- Ba2SrTi3O9 [P3m1, no. 156]: SevenNet-l3i5 (machine-learned potential) ΔEf -3.11 eV atom⁻¹
- InS [I4/mcm, no. 140], [110] axis strained uniaxially by -1.5%: PET-MAD-S 1.6 (machine-learned potential) average volume per atom 25.4 Å³/atom; vs experiment: unstrained InS (Pnnm): volume 23.29 Å³/atom (diffraction)
- Fe2Pt3Pd3 [P4mm, no. 99], (001) biaxial strain, ε = -0.75%: DFT (PBE) density of electronic states g(E) within roughly 0.2 eV on either side of the Fermi level 1.027 states/eV per atom, spin polarization ratio near the Fermi energy -40.34 %, maximum local spin moment 3.272 μ_B, elastic strain energy 1.289 meV/atom, average in-plane stress (tensile positive) -1.804 GPa
- IrCoGeSi [P21], +1.5% uniaxial strain along [100]: PET-OMat-S (machine-learned potential) elastic strain energy 1.037 meV/atom, uniaxial tensile stress (negative in compression) 1.620 GPa